Calculations on trigonal C1 Ge3 Si3 Ta1 (P3m1) with DFT (PBEsol) yield a mean atomic volume of 18 Å3/atom.
Calculations on cubic Co3 Si1 (Pm-3m) (no spin) with DFT (PBEsol) yield a mean atomic volume of 10 Å3/atom.
With optPBE-vdW, we obtain for tetragonal Mo8 Ta1 (I4/mmm) (+0.5% biaxial strain in the (100) plane) a mean atomic volume of 16 Å3/atom.
With HSE03, we obtain for tetragonal potassium ferrate(V) (K3FeO4) (I4/mmm) a mean atomic volume of 18 Å3/atom. As measured, K3FeO4 (Pnma) has a volume of 17.15 Å³/atom (diffraction).
Calculations on La2InO2 (I4/mmm) with hybrid DFT (HSE06) yield a mean atomic volume of 25 Å3/atom.
With hybrid DFT (HSE06), we obtain for HgZn5Se2Te4 (P3m1) a mean atomic volume of 28 Å3/atom.
Calculations on monoclinic Au1 Cu3 Pd1 (Cm) (at 4 GPa) with DFT (PBEsol) yield a mean atomic volume of 13 Å3/atom.
With SevenNet-0 (machine-learned potential), we obtain for tetragonal Al1 Au3 Ge4 Sr2 (P-4m2) (+0.8% uniaxial strain along [001]) a mean atomic volume of 22 Å3/atom.
With hybrid DFT (HSE06), we obtain for Ta3Ni (Pm-3n) a mean atomic volume of 16 Å3/atom.
With DFT (PBEsol), we obtain for monoclinic C3 Nb2 Ta2 Ti2 (C2/m) (-0.75% biaxial strain in the (001) plane) a mean atomic volume of 13 Å3/atom.
With PET-MAD-S 1.6 (machine-learned potential), we obtain for rhombohedral Al3 As5 B1 Ga1 (R3m) a mean atomic volume of 21 Å3/atom.
Calculations on tetragonal Cs2 Mg1 Se4 Sn1 (I-42m) with PET-MAD-S 1.6 (machine-learned potential) yield a mean atomic volume of 33 Å3/atom.
Calculations on rhombohedral Cr2 Hf1 N5 Ti2 (R3m) with DFT (r2SCAN) yield a mean atomic volume of 10 Å3/atom.
With hybrid DFT (HSE06), we obtain for hexagonal As1 Lu2 Te1 (P6_3/mmc) a mean atomic volume of 25 Å3/atom.
Calculations on rhombohedral C2 Ni1 O6 Pb1 (R-3m) with DFT (r2SCAN) yield a mean atomic volume of 11 Å3/atom.
Calculations on trigonal Nb1 S5 Se1 W2 (P3m1) with r2SCAN+rVV10 yield a mean atomic volume of 19 Å3/atom.
Calculations on orthorhombic Fe3 Mo5 (Cmmm) with MACE-MPA-0 (machine-learned potential) yield a mean atomic volume of 14 Å3/atom.
Calculations on monoclinic Bi1 Cu2 In1 Sn1 (C2/m) with MACE-MPA-0 (machine-learned potential) yield a mean atomic volume of 23 Å3/atom.
With PET-OMAD-S (machine-learned potential), we obtain for In4PAsSb2 (Fmm2) a mean atomic volume of 31 Å3/atom.
With DFT (r2SCAN), we obtain for Fe3B (Pnma) (-1% biaxial strain in the (010) plane) (remark: doubtful) a mean atomic volume of 10 Å3/atom.
With DFT (r2SCAN), we obtain for monoclinic As4 La3 P2 Y3 (C2) a mean atomic volume of 27 Å3/atom.
With SevenNet-l3i5 (machine-learned potential), we obtain for rhombohedral Rb1 S1 Sc1 Se1 (R3m) a mean atomic volume of 26 Å3/atom.
With MACE-MPA-0 (machine-learned potential), we obtain for tetragonal ordered LaCd0.5Zn0.5AsO (P-4m2) a mean atomic volume of 20 Å3/atom.
Calculations on orthorhombic ordered WSi1.5Ge0.5 (Amm2) with DFT (r2SCAN) yield a mean atomic volume of 14 Å3/atom.